DFT results

When AuBr in P42/ncm, #138 (-1.5% uniaxial strain along [100]) is calculated with PBE+D3(BJ), the average volume per atom is 27.1 Å³ per atom. In experiments on unstrained AuBr (P42/ncm), the volume is 28.02 Å³/atom (diffraction).
When AgORb in I4/mmm, #139 (-1.5% biaxial strain in the (100) plane) is calculated with WC, the average volume per atom is 23.5 Å³ per atom. In the lab, unstrained AgORb (I4/mmm) shows a volume of 23.74 Å³/atom (diffraction).
When VNbMo2O10 in P4mm is calculated with PET-OMat-S (machine-learned potential) (remark: doubtful: it relaxed to a cell whose proportions differ from the given one's by over 8%), the average volume per atom is 14.5 Å³ per atom.
We ran DFT (PBEsol) on Au2H6Li in P321, #150 and found that its average volume per atom is 9.1 Å³ per atom.
When Ag4O4SnSr in C2, #5 is calculated with DFT (PBEsol) (remark: doubtful: it relaxed to a cell whose proportions differ from the given one's by over 8%), the average volume per atom is 16.2 Å³ per atom.
When AgCdCu in Imma, #74 (+1.5% uniaxial strain along [001]) is calculated with PET-OMat-S (machine-learned potential), the average volume per atom is 17.5 Å³ per atom.
We ran DFT (PBE) on cubic O3PbTi in Pm-3m, #221 (at 3 GPa) and found that its average volume per atom is 12.3 Å³ per atom. Experiment gives O3PbTi (P4mm) at ambient pressure a volume of 12.68 Å³/atom (298 K, diffraction).
When Ge3N8SiSn2 in C2, #5 (+3.6% biaxial strain in the (001) plane) is calculated with DFT (PBE), the average volume per atom is 13.1 Å³ per atom.
We ran rigid-ion Morse (force field) on SiGeO4 in P21/c (+1.5% biaxial strain in the (001) plane) and found that its average volume per atom is 9.0 Å³ per atom.
When FeMn3NiPd3 in Imm2, #44 (+1.5% uniaxial strain along [100]) is calculated with PET-OMat-S (machine-learned potential) (remark: not the ground state), the average volume per atom is 14.2 Å³ per atom.
We ran DFT (PBE) on Fe7Co6Ni in P2/m and found that its average volume per atom is 11.5 Å³ per atom.
We ran PBE+D3(BJ) on SiGeN2F2 in Cmmm (at 3 GPa) and found that its average volume per atom is 9.9 Å³ per atom.
We ran PET-OMAD-S (machine-learned potential) on YZn3PAs2 in P-6m2 and found that its average volume per atom is 25.3 Å³ per atom.
When zinc blende GeSi in F-43m, #216 is calculated with DFT (PBE), the average volume per atom is 22.0 Å³ per atom.
We ran PET-OMat-S (machine-learned potential) on C5Si4Ti in I-4m2, #119 and found that its average volume per atom is 11.0 Å³ per atom.
We ran DFT (PBE) on 4H-Ge and found that its average volume per atom is 24.0 Å³ per atom. Measurements on Ge (Fd-3m) find a volume of 22.63 Å³/atom (298 K, diffraction).